Computed values

With PBE+D3(BJ), we obtain for Zn3Bi2S2Cl8 (#12) ((001) in-plane biaxial strain of -1.5%) a unit-cell parameter a of 12.20 Å, a lattice constant b of 7.106 Å, a lattice parameter c of 9.029 Å, a calculated density of 4.578 g cm⁻³, a ⟨dNN⟩ of 2.541 Å and a minimum distance from Bi to its nearest neighbors of 2.667 Å.
With PBEsol, we obtain for an ultrathin sheet of InS a unit-cell parameter a of 3.842 Å, a ⟨dNN⟩ of 2.517 Å, a vertical height h between the lowest and highest atoms of 5.157 Å, a minimum distance from In to its nearest neighbors of 2.517 Å and a first-shell In bond distance (max.) of 2.778 Å.
With PBE+D3, we obtain for monoclinic Ag2CO3 (shear strain of +3.6% between the [100] and [010] directions) a me* of 0.74 m_e.
Calculations on ordered Ta0.5Nb0.5C (#166) with WC yield a N(E) within ~0.2 eV of EF of 0.350 states/eV per atom and a mean Fermi speed of 7.313 10⁵ m/s.
Calculations on an ultrathin sheet of ScSbSTe2 with PBEsol yield a ⟨dNN⟩ of 2.769 Å, a vertical height h between the lowest and highest atoms of 6.769 Å, a unit-cell parameter a of 3.969 Å, a lattice constant b of 7.038 Å and a ⟨dNN⟩ (Sc site, 6-fold coordination) of 2.799 Å.
With PBEsol, we obtain for NaAgO4 (#10) an atomic volume of 12.1 Å3/atom.
With PBEsol, we obtain for NaTiAs (#129) (at the lattice parameters of NaMnAs) a bulk modulus B of 68 GPa.
With PBEsol, we obtain for CoNi3Al4 (#123) ((001) in-plane biaxial strain of +0.75%) a lattice strain Δd/d0 of the (001) planes of -0.957 %.
Calculations on Al3NPAs (#156) with PBE yield a unit-cell parameter a of 3.686 Å, a lattice parameter c of 9.170 Å, a calculated density of 3.091 g cm⁻³, a ⟨dNN⟩ of 2.162 Å, a minimum distance from Al to its nearest neighbors of 1.896 Å and a first-shell Al bond distance (max.) of 2.456 Å.
With LDA, we obtain for NdAlGe (#109) ((001) in-plane biaxial strain of +2.4%) a unit-cell parameter a of 4.263 Å, a lattice parameter c of 14.36 Å, a calculated density of 6.208 g cm⁻³, a ⟨dNN⟩ of 2.667 Å, a minimum distance from Nd to its nearest neighbors of 3.187 Å and a first-shell Nd bond distance (max.) of 3.252 Å. Experiment gives unstrained NdAlGe (tetragonal LaPtSi type, I41md) a = 4.226, c = 14.604 Å (20 K, neutron powder diffraction).
Calculations on wurtzite InSb (#186) ((11-20) plane strained biaxially by +3%, remaining dimensions unchanged) with PBE yield a ⟨dNN⟩ of 2.917 Å, a minimum distance from Sb to its nearest neighbors of 2.917 Å and a first-shell Sb bond distance (max.) of 2.955 Å.
Calculations on an ultrathin sheet of ordered In0.5Ga0.5S (under an in-plane biaxial strain of +3%) with PBEsol+SOC yield a calculated Eg (direct) of 1.581 eV.